Calculated properties

Ba3Sr, (001) film, about 14 Å thick ({110} on the underlying cubic axes), with La for the outermost Ba
functional: DFT-r2SCAN
calculated band gap: 0.00 eV

Ir₃Rh (space group I4/mmm, tetragonal)
functional: DFT-HSE06
calculated band gap: 0.00 eV

Ag₂HgSiSe₄ (space group I4̄2m, tetragonal), (100) face, 11.7 Å film
functional: DFT-HSE06
calculated band gap: 1.61 eV

Ba₃EuTi₄O₁₀ (space group I4/mmm, tetragonal)
functional: HSEsol
calculated band gap: 0.00 eV

ordered Hf₀.₅Ti₀.₅Ni (space group P2₁/m, monoclinic), (010) face, 4.0 Å film
functional: HISS
calculated band gap: 0.00 eV

Hf3TaNb2C6 (space group C2/m)
functional: DFT-HSE06
calculated band gap: 0.00 eV

MnRhTe (space group F-43m)
functional: HSEsol
calculated band gap: 0.00 eV

TaCo (space group Cmcm, orthorhombic)
functional: HISS
calculated band gap: 0.00 eV

ScGe (space group I41/amd)
functional: HISS
calculated band gap: 0.00 eV

pyrite-type lead dioxide, (001) face, 5.4 Å film
functional: DFT-PBEsol
calculated band gap: 0.58 eV
measured: bulk PbO2 (β, P42/mnm): optical gap 1.7 eV

MgMo₄Ir₅ (space group P4/mmm, tetragonal), (110) face, 3.9 Å film
functional: HSE03
calculated band gap: 0.00 eV

chalcopyrite CdSnP2 (space group I-42d)
functional: HSEsol
calculated band gap: 1.23 eV
measured: band gap 1.17 eV

Mg2Ir3Zn3 (space group Amm2)
functional: DFT-HSE06
calculated band gap: 0.00 eV

Ge₈S₃Se₃Te₂ (space group Cm, monoclinic), 2D form, 1 layer
functional: HISS
calculated band gap: 1.74 eV

Au₃In₄Bi₃ (space group P3m1, trigonal), (112̄0) face, 6.7 Å film
functional: DFT-HSE06
calculated band gap: 0.00 eV

Rb₂RuCl₄Br₂ (space group I4/mmm, tetragonal), (100) face, 3.6 Å film
functional: r2SCAN+SOC
calculated band gap: 0.54 eV